| Crystal | Space group | System | experimental value | Theory | Result |
|---|---|---|---|---|---|
| C10H4F2O2Te | #62 | - | - | DFT (LDA) | mean electron effective mass 2.67 electron masses |
| Sr3Hf2S7 | #139 | - | - | DFT (r2SCAN) | mean electron effective mass 0.27 electron masses |
| NaGaCr2O8 | C2/m | +2.4% biaxial strain in the (100) plane | - | DFT (r2SCAN) | volume 13.5 Å³ per atom |
| In2PAs | #6 | (100)-plane biaxial strain: +0.5% | - | DFT (r2SCAN) | computed band gap 0.49 eV |
| V3Pd7 | C2/m | spins ferromagnetic | - | DFT-PBEsol | formation energy -0.23 eV per atom |
| CsInTe2 | #40 | - | CsInTe2 (C2/c): volume = 42.56 Å³/atom (293 K, diffraction) | PET-OMAD-S (machine-learned potential) | volume 48.1 Å³ per atom |
| Co3Al2Si | P4/mmm | spins alternating (110) planes | - | DFT-PBEsol | density of states within about 0.4 eV of the Fermi level 0.609 states/eV per atom; largest spin moment on one atom 0.000 μB; energy relative to the ferromagnetic start 10.21 meV per Co atom |
| NiPtAgCuTi4 | #25 | - | - | SOGGA | formation energy -0.23 eV per atom |
| GaAlAsSb | #26 | - | - | SG4 | lowest optical phonon at the zone centre (negative if imaginary) 41.61 cm⁻¹ |
| CaOF | #12 | - | - | LAK | computed smallest direct gap 4.564 eV |
| C16H12N8Se2 | #2 | - | - | rVV10 | volume 10.5 Å³ per atom |
| V2FeNi3 | #123 | using the Mn2FeNi3 cell parameters | - | DFT (r2SCAN) | density of states within about 0.2 eV of the Fermi level 0.647 states/eV per atom; spin polarisation near the Fermi level 1.35 %; largest spin moment on one atom 2.750 μB |
| RuIn2 | P4/mmm | - | - | DFT (r2SCAN) | formation energy -0.17 eV per atom |
| C14H12Cl6Si2 | #2 | - | - | B3LYP | computed band gap 5.57 eV |
| Pb4SnSeTe4 | #139 | - | - | hybrid DFT (HSE06) | computed smallest direct gap 0.757 eV; median energy of the optical transitions 2.387 eV |
| Mn2Fe4CoNi5 | Pmm2 | -0.5% uniaxial strain along [010] | - | DFT-PBEsol | volume 10.6 Å³ per atom |